crystal  symmetry  method  volume [Å³ per atom]  measured
monoclinic ordered CdS0.25Se0.5Te0.25  C2/m, No. 12  HISS  23.5  -
tetragonal CaBiO2I  I4mm, No. 107  PBEsol  20.8  -
rhombohedral CsInS2  R-3m, No. 166  r2SCAN  27.1  -
hexagonal TiS  P-6m2, No. 187  PBEsol  14.3  TiS (R-3m): volume 14.86 Å³/atom (diffraction)